Formula  Symmetry  System  Functional  Remark  Average electron effective mass [m_e]  lab value
hexagonal BiFTe  P6_3mc  -  PBEsol  -  0.27  -
In2GaP2As  Imm2  -  MS2  -  0.07  -
orthorhombic BrIIn2  Amm2  3 + 3 superlattice  PBE  -  0.24  -
monoclinic Cd3S2Te2Zn  Pm  -  PBE  doubtful: the gap is so narrow that the bands may be inverted  0.06  -
SrO2  I4/mmm  -  rSCAN  -  0.60  -
trigonal HgPbSe2  P3m1  -  PBE  -  0.14  -
rhombohedral AsB2Sb  R3m  -  revPBE  -  0.30  -
NaLiMgGeO4  C2/m  2 + 2 superlattice  revPBE+D3(BJ)  -  0.39  -
orthorhombic NbO8Sc2Ta  Pmmm  1 + 1 superlattice  PBE  -  0.94  -
rhombohedral BaCa2Cl2N2Sr  R3m  2 + 2 superlattice  PBE+D3(BJ)  -  1.08  -
orthorhombic GaInP2  Pca2_1  2 + 2 superlattice  PBEsol  -  0.06  GaInP2 (alloy, F-43m): electron mass = 0.092 m_e (film, optically detected cyclotron resonance)
orthorhombic Al2As2GaP  Imm2  -  LDA  -  0.21  -
hexagonal Li2NaRbSe4  P-6m2  1 + 1 superlattice  PBEsol  -  0.54  -
LaScO3  P63/mmc  -  PW91  -  1.02  -
hexagonal MgPbSe2  P6_3mc  -  r2SCAN  -  0.75  -
tetragonal Ba2SeTe  P4/mmm  3 + 3 superlattice  PBEsol  doubtful  0.35  -